Simulation summary

potassium gadolinium copper sulfide KGd$_{2}$CuS$_{4}$ (Cmcm, orthorhombic) by r2SCAN meta-GGA -> rms atomic displacement of potassium per Cartesian direction at 298 K 0.135 angstrom, rms atomic displacement of gadolinium per Cartesian direction at 298 K 0.084 angstrom, rms atomic displacement of copper per Cartesian direction at 298 K 0.111 angstrom, rms atomic displacement of sulfur per Cartesian direction at 298 K 0.094 angstrom
ordered Mg$_{0.5}$Hg$_{0.5}$S (Pmc2$_{1}$, orthorhombic) by r2SCAN meta-GGA -> elastic modulus c$_{44}$ 15.4 GPa, elastic modulus c$_{55}$ 14.5 GPa, elastic modulus c$_{66}$ 16.3 GPa
calcium zinc fluoride CaZnF$_{4}$ (I4$_{1}$/a, tetragonal) by r2SCAN meta-GGA (remark: without LO-TO splitting) -> highest phonon wavenumber at q = 0 (without LO–TO splitting) 481 cm⁻¹ [observed: highest zone-centre phonon 474 cm⁻¹ (scheelite, single crystal, 300 K, Raman scattering)]
sodium rhenium oxide Na$_{2}$ReO$_{3}$ (P6$_{3}$/mcm, hexagonal), 600 K by r2SCAN meta-GGA -> κ$_{L}$ along a in a single 100 nm grain 1.5 W/m-K, phonon thermal conductivity in the b direction inside one 100 nm grain 1.5 W/m-K, lattice thermal conductivity along the c axis within a single 100 nm grain 1.3 W/m-K